First-principles data

orthorhombic Ni3O4 (nickel oxide) (Cmmm), -1.5% biaxial strain parallel to (001) by MS-PBEl -> D(E) averaged from about 0.2 eV below to about 0.2 eV above EF 0.838 states/eV per atom
GeF4 (C2/c), +3% biaxial strain in the (010) plane, other dimensions held by HSE06+D3 -> electron effective mass m* 0.75 m_e
cubic Nb-Ir-Pb compound NbIrPb (F-43m) by PET-OMat-S (machine-learned potential) -> E_f -0.12 eV per atom
orthorhombic Zr-Ir-Cu compound Zr3Ir2Cu (Cmmm), -4.5% uniaxial deformation along [001], cell otherwise fixed by DFT (PBEsol) (remark: doubtful) -> strain energy 29.68 meV atom⁻¹
triclinic LuS4Te2Y3 (P1), ordered, space group Cm by r2SCAN meta-GGA -> relative energy vs. C2 ordering 0.234 meV atom⁻¹
monoclinic As2Bi6SbSn3 (C2/m) by r2SCAN meta-GGA -> E_f 0.12 eV per atom
cubic BaSnF6 (barium tin fluoride) (Fm-3m), -1.6% biaxial strain parallel to (111) by HSE06 hybrid DFT -> a-axis lattice constant 9.100 Å, density ρ 3.265 g/cm³, average nearest-neighbor distance 2.049 Å, d_min(Sn–first shell) 1.974 Å, longest Sn bond length in the first coordination shell 1.974 Å, out-of-plane strain normal to (111) 2.518 %
monoclinic Ti2CoSb (titanium cobalt antimonide) (P21/m) by HSE06 hybrid DFT -> lowest zone-center optical phonon frequency (negative if imaginary) 103.9 1/cm
trigonal NpH3 (neptunium hydride) (P-3m1) by HSE06 hybrid DFT (remark: doubtful: the result may have an error that comes from the set-up or the analysis) -> largest local magnetic moment (spin contribution) 2.801 μ_B
Sn2TiSe3Te3 (P3m1) by r2SCAN+rVV10 -> density ρ 5.981 g/cm³, average nearest-neighbor distance 2.768 Å, a-axis lattice constant 3.866 Å, unit-cell parameter c 19.41 Å, average of the 6 shortest interatomic distances from the Sn site 2.773 Å
Cu4CdHgBr8 (Amm2) by HSE06 hybrid DFT -> E_f -0.67 eV per atom
MgCl2 (magnesium chloride), 2D sheet by HSE12s -> calculated minimum direct band gap 7.673 eV, hole effective mass mh* harmonically averaged over directions 0.957 m_e
rhombohedral La-Tl compound La4Tl3 (R-3) by DFT (PBEsol) -> lowest zone-center optical phonon frequency (negative if imaginary) -58.92 1/cm
tetragonal Mn-Au-Sn compound MnAu14Sn (P4/mmm) by DFT (PBEsol) -> mean atomic volume 17.2 Å^3/atom
tetragonal TiSnO4 (titanium tin oxide) (I-4m2) by MACE-MPA-0 (machine-learned potential) -> mean atomic volume 13.0 Å^3/atom
tetragonal LaMnNP (P4/nmm), +1.5% biaxial strain parallel to (001) by r2SCAN meta-GGA -> net spin moment 0.46 μB per atom
Ba2ZnSeO6 (Fm-3m) by DFT (PBEsol) -> E_f -1.88 eV per atom
trigonal HfZr2S6 (hafnium zirconium sulfide) (P-31m) by r2SCAN+D3(BJ) -> density ρ 4.532 g/cm³, average nearest-neighbor distance 2.541 Å, a-axis lattice constant 6.327 Å, unit-cell parameter c 5.847 Å, average of the 6 shortest interatomic distances from the Zr site 2.562 Å
tetragonal CsSn2Br5 (cesium tin bromide) (I4/mcm), -1.5% uniaxial strain parallel to [110] by DFT (PBEsol) -> mean atomic volume 32.9 Å^3/atom; vs experiment: unstrained CsSn2Br5 (I4/mcm): volume = 34.36 Å³/atom (diffraction)
cubic Mo-Pt compound MoPt3 (Pm-3m), -1.5% biaxial strain parallel to (001) by DFT (PBEsol) (remark: doubtful) -> mean Fermi speed 3.015 10⁵ m/s
CsTlIn2ICl3 (Pm), on the lattice of RbTlIn2ICl3 by HSE12 -> calculated minimum direct band gap 2.975 eV
cubic BeCu3O4 (beryllium copper oxide) (P-43m) by r2SCAN meta-GGA (remark: doubtful: the cell is unstable against strain in DFT) -> incompressibility 173 GPa
orthorhombic CsUAuSe3 (cesium uranium gold selenide) (Cmcm) by r2SCAN meta-GGA -> E_f -1.30 eV per atom
cubic Pu-Rh compound PuRh3 (Pm-3m), (110) in-plane biaxial strain of +3%, no out-of-plane cell relaxation by LAK -> D(E) averaged from about 0.2 eV below to about 0.2 eV above EF 4.447 states/eV per atom, mean Fermi speed 1.003 10⁵ m/s
tetragonal In2GaAl2N5 (indium gallium aluminum nitride) (I-4m2) by r2SCAN meta-GGA -> electron effective mass m* 0.19 m_e
monoclinic H8N2S2Sn4 (C2/c), +2% biaxial strain parallel to (001) by rVV10 -> mean atomic volume 16.9 Å^3/atom
monoclinic C6F6 (P21/c) by HSE06+D3(BJ) -> calculated minimum direct band gap 4.779 eV, hole effective mass mh* harmonically averaged over directions 3.619 m_e
orthorhombic Al3As3InSb (Pmm2) by r2SCAN meta-GGA -> mean atomic volume 25.8 Å^3/atom
rhombohedral AgInSTe (R3m) by TASK -> D(E) averaged from about 0.2 eV below to about 0.2 eV above EF 0.248 states/eV per atom
tetragonal Ca-Pt-Sn compound Ca5Pt2Sn (I4/mcm) by DFT (PBEsol) -> incompressibility 43 GPa
trigonal VCrGaC (vanadium chromium gallium carbide) (P-3m1) by r2SCAN meta-GGA -> mean atomic volume 11.3 Å^3/atom
Mg2Sn2P3As (C2) by GLLB-SC -> hole effective mass mh* harmonically averaged over directions 0.343 m_e